Volume: calculated and measured

### enargite-type Cu3PSe4
| source | value | notes |
|---|---|---|
| expt. | 20.45 Å³/atom | diffraction |
| expt. | 20.39 Å³/atom | diffraction |
| HSE06 | 20.8 Å³/atom | calculated |
| PET-OMAD-S (machine-learned potential) | 19.92 Å³/atom | calculated |
| PBEsol | 20.01 Å³/atom | calculated |
| PBE0 | 20.75 Å³/atom | calculated |
| PBE | 21.07 Å³/atom | calculated |

### RbAsSe2 (C2/c)
| source | value | notes |
|---|---|---|
| expt. | 32.94 Å³/atom | diffraction |
| r2SCAN+rVV10 | 32.93 Å³/atom | calculated |

### LuCuS2 (Pnma)
| source | value | notes |
|---|---|---|
| expt. | 20.06 Å³/atom | diffraction |
| PBE | 20.02 Å³/atom | calculated |
| r2SCAN+D4 | 19.47 Å³/atom | calculated |
| HSE06 | 20.13 Å³/atom | calculated |
| r²SCAN | 19.69 Å³/atom | calculated |
| r2SCAN+rVV10 | 19.41 Å³/atom | calculated |

### body-centered tetragonal Pa
| source | value | notes |
|---|---|---|
| expt. | 24.94 Å³/atom | diffraction |
| PBEsol | 23.42 Å³/atom | calculated |
| r²SCAN | 24.48 Å³/atom | calculated |
| r2SCAN+SOC | 24.68 Å³/atom | calculated |
| PET-OMat-S (machine-learned potential) | 24.73 Å³/atom | calculated |